First-principles data

Li3P (Pm-3n, No. 223) was studied in GGA-PBEsol (remark: without LO-TO splitting), where its highest optical phonon frequency at Γ equals 594 1/cm.
Within HSE, RbKZn2Sb2 (P-3m1, No. 164) is found to have a calculated electronic band gap of 1.18 eV.
Within DFT-LDA, ordered CoSi1.5Ge0.5 (Pn-3m, No. 224) is found to have a bulk elastic modulus of 192 GPa.
Within r²SCAN, VP2 (C2/m, No. 12) (uniaxial strain ε = -0.8% along [001]) is found to have a cell length a of 8.406 Å, a unit-cell edge length b of 3.116 Å, a c-axis lattice parameter of 7.100 Å, a calculated density of 4.611 g cm⁻³, a mean distance to the closest neighbouring atom of 2.368 Å and a minimum distance from V to its nearest neighbors of 2.415 Å. In experiments on VP2 (C2/m), a = 8.463, b = 3.105, c = 7.169 Å (Rietveld refinement of powder XRD, on the paper's own axes). In experiments on unstrained VP2 (C2/m), the density is 4.557 g/cm³ (X-ray).
ordered Ge0.5Sn0.5Se (C2/m, No. 12) was studied in r²SCAN, where its atomic volume equals 24.8 A^3/atom.
Within PET-OMat-S (machine-learned potential), In3Al2Sb5 (R3m) is found to have an average κ_L at 300 K of 8.712 W/m·K, a lattice thermal conductivity perpendicular to the c axis at 300 K of 10.26 W/m·K, a lattice thermal conductivity κ_L along c at 300 K of 5.625 W/m·K and a mean κ_lat of the monoisotopic crystal at T = 300 K of 8.785 W/m·K.
Within WC, Bi2Te3 (P2_1/m, No. 11) is found to have a minimum optical phonon frequency ω_min at the Γ point (imaginary modes negative) of 33.75 1/cm.
Within GGA-PBEsol, HfGeTe (P4/nmm) (remark: without LO-TO splitting) is found to have a highest optical phonon frequency at Γ of 212 1/cm.
TaVMoRu (P4mm, No. 99) (ε_biax = +1.5% in the (100) plane) was studied in HSE, where its calculated electronic band gap equals 0.00 eV.
Within PET-MAD-S 1.6 (machine-learned potential), ordered In0.25Ga0.75Sb (R3m, No. 160) is found to have a minimum optical phonon frequency ω_min at the Γ point (imaginary modes negative) of 33.57 1/cm, an average κ_L at 300 K of 14.67 W/m·K, a lattice thermal conductivity perpendicular to the c axis at 300 K of 16.31 W/m·K and a mean κ_lat of the monoisotopic crystal at T = 300 K of 14.84 W/m·K.
Within SCAN, Ca6SiGeO2 (Imm2, No. 44) (remark: doubtful: it includes the strain energy of another functional's geometry) is found to have a formation energy from the elements of -1.69 eV/atom.
Within rev-vdW-DF2, CdHg3ZnSe5 (Imm2, No. 44) (remark: doubtful: it includes the strain energy of another functional's geometry) is found to have a formation energy from the elements of -0.31 eV/atom.